{"formula": "Ga2CO", "sg": "I-42d", "xc": "DFT-HSE06", "V/N [Å3/atom]": 12.2}
{"formula": "Ta4Mo", "sg": "R-3m", "case": "+0.75% uniaxial deformation along [11-20]", "xc": "DFT-r2SCAN", "minimum optical phonon frequency ω_min at the Γ point (imaginary modes negative) [cm⁻¹]": 122.8}
{"formula": "Sc2S", "sg": "P4/nmm", "xc": "DFT-HSE06", "remark": "without LO-TO splitting", "highest optical phonon frequency at Γ [cm⁻¹]": 351}
{"formula": "ScInN2", "sg": "R-3m", "case": "+0.75% biaxial strain in the (0001) plane", "xc": "DFT-PBEsol", "lattice parameter a [Å]": 3.259, "unit cell dimension c [Å]": 31.27, "D_calc [g cm⁻³]": 6.503, "average distance from each atom to its closest neighbor [Å]": 2.275, "distance from scandium to the closest atom in its first coordination shell [Å]": 2.242, "maximum first-shell bond length around scandium [Å]": 2.275}
{"formula": "HgTlGaSnBr4", "sg": "Cm", "xc": "DFT-PBEsol", "V/N [Å3/atom]": 30.2}
{"formula": "TaW2Mo", "sg": "C2/m", "xc": "r2SCAN+rVV10+SOC", "heat of formation [eV/atom]": -0.08}
{"formula": "ordered V2Se0.75S0.25", "sg": "I4mm", "xc": "optB88-vdW", "D(E) averaged from about 0.4 eV below to about 0.4 eV above EF [states/eV per atom]": 0.790}
{"formula": "Ag2YGaSe4", "sg": "I-4", "xc": "DFT-HSE06", "heat of formation [eV/atom]": -0.91}
{"formula": "TeSeO4", "sg": "C2221", "xc": "DFT-r2SCAN", "effective mass of electrons [m0]": 1.64}
{"formula": "BaRuNiGe2", "sg": "I-4m2", "xc": "DFT-HSE06", "D(E) averaged from about 0.2 eV below to about 0.2 eV above EF [states/eV per atom]": 0.232, "arithmetic mean of the Voigt and Reuss shear moduli [GPa]": 44.05, "E_VRH [GPa]": 108.9, "elastic stiffness c11 [GPa]": 151.9, "elastic stiffness c12 [GPa]": 50.60, "elastic stiffness c13 [GPa]": 48.16}
{"formula": "Ni5AuPd2", "sg": "Cmmm", "xc": "PET-OMat-S (machine-learned potential)", "arithmetic mean of the Voigt and Reuss shear moduli [GPa]": 64.10, "E_VRH [GPa]": 171.7, "highest Gamma-point phonon wavenumber of the calculated cell [cm⁻¹]": 259.4, "ΔH_mix relative to Ni3Pd (I4/mmm) and Au3Pd (I4/mmm) [meV/atom]": 50.13, "Poisson's ratio from the Hill-averaged bulk and shear moduli": 0.340, "longitudinal sound velocity vl (polycrystalline) [km s⁻¹]": 4.833}
{"formula": "BaAl3", "sg": "Pmmm", "xc": "DFT-r2SCAN", "remark": "doubtful", "mean Fermi speed [10⁵ m/s]": 8.179}
{"formula": "WMoCuAl9", "sg": "P312", "xc": "DFT-PBEsol", "remark": "doubtful", "e-ph resistivity at room temperature (I ∥ ab) [micro-ohm cm]": 199.2, "ρc (phonon-limited, 300 K) [micro-ohm cm]": 195.9, "λe-ph": 1.859, "electronic mean free path at room temperature [nm]": 2.482}
{"formula": "MgYNiCu", "sg": "F-43m", "case": "lattice fixed to that of MgScNiCu", "xc": "SCAN", "D(E) averaged from about 0.2 eV below to about 0.2 eV above EF [states/eV per atom]": 0.559, "mean Fermi speed [10⁵ m/s]": 6.065, "maximum local spin moment [Bohr magnetons]": 0.000}
{"formula": "W2RhAl", "sg": "I4/mmm", "xc": "MACE-MPA-0 (machine-learned potential)", "remark": "without LO-TO splitting", "highest optical phonon frequency at Γ [cm⁻¹]": 204}
{"formula": "chalcopyrite AgAlS2", "case": "-2% uniaxial deformation along [001]", "experiment": "unstrained AgAlS2 (I-42d): volume = 20.80 Å³/atom (diffraction)", "xc": "DFT-PBEsol", "V/N [Å3/atom]": 20.6}